Computed values

Compound, Space group, Case, Theory, Remark, Mean atomic volume [Å3/atom], experiment
AlAg2KF6, "Fm-3m, #225", -, PET-MAD-S 1.6 (machine-learned potential), -, 15, -
Ru6Ti2B, "Fm-3m, #225", -, SCAN+rVV10, -, 13, -
InCo7, "Fm-3m, #225", -, DFT-LDA, -, 11, -
NaScSe2, P-3m1, -, DFT (PBEsol), -, 23, -
CsRbK2Au2Sb2, Pm, -1.5% biaxial strain in the (001) plane, PET-MAD-S 1.6 (machine-learned potential), -, 37, -
ZnMg3Se4, "P4/mmm, #123", -, SevenNet-l3i5 (machine-learned potential), -, 21, -
InZr2As, "R3m, #160", -, DFT (PBEsol), -, 22, -
vanadium dioxide (VO2), "Fm-3m, #225", -, DFT (PBEsol), -, 9, VO2 (P21/c): volume 9.79 Å³/atom (diffraction)
HfBi2MgO6, "R3, #146", -, r2SCAN+D3(BJ)-ATM, -, 13, -
Zn3Se2Te, "P3m1, #156", -, r2SCAN0, -, 25, -
ZnHgTe2, "Pmc2_1, #26", -, Stillinger-Weber (force field), -, 31, -
AlGaAs2, "P3m1, #156", -, GFN1-xTB (tight binding), -, 23, -
Rh2MgSi, "P4/mmm, #123", -, DFT (PBEsol), -, 14, -
NiV2, "P-3m1, #164", -, DFT (PBEsol), -, 12, -
SnGe2Si5, "Pmm2, #25", -, DFT (PBEsol), -, 22, -
K2RbCsS2, "P4mm, #99", -, WC, -, 34, -
BiLaRb2Te2S2, "P2/m, #10", -, r2SCAN meta-GGA, -, 36, -
Au4Nb, "I4/m, #87", -, PET-OMat-S (machine-learned potential), -, 18, -
Mn2Ge, "P6_3/mmc, #194", +0.5% (0001) biaxial strain, HSE06 hybrid DFT, doubtful, 17, -
ZnAgCu2, "Pm, #6", -, DFT (PBEsol), -, 13, -
omega-titanium, -, uniaxial strain ε = +1.5% along [0001], HSE06 hybrid DFT, -, 17, unstrained Ti (P63/mmc): volume 17.64 Å³/atom (diffraction)
Ti3N4, R-3m, -, r2SCAN meta-GGA, -, 10, -
hexagonal WSi2, P6222, -, DFT (PBEsol), -, 13, WSi2 (I4/mmm): volume 13.48 Å³/atom (diffraction)
Al4CuAg2Ir, "P3m1, #156", uniaxial strain ε = +1.6% along [11-20], r2SCAN meta-GGA, -, 16, -
WNiSe4, "P2/c, #13", -, HSEsol, -, 18, -
AlZrGe, "P-62m, #189", -, OFR2, -, 17, -
HgNaSbS4, "I-4, #82", -, MACE-MPA-0 (machine-learned potential), -, 31, -
HfH2S2, C2/m, -, HSE06+D3(BJ), -, 18, -
2H-tungsten diselenide, -, uniaxial strain ε = -3% along [0001], DFT-LDA, -, 19, unstrained WSe2 (P63/mmc): volume 20.26 Å³/atom (diffraction)
Ba8Si3GeO16, "Pm, #6", -, rigid-ion Morse (force field), -, 17, -
Pd3In, P63/mmc, -, PET-MAD-S 1.6 (machine-learned potential), -, 16, -
W2VNb, "Fm-3m, #225", -, HSE06 hybrid DFT, -, 15, -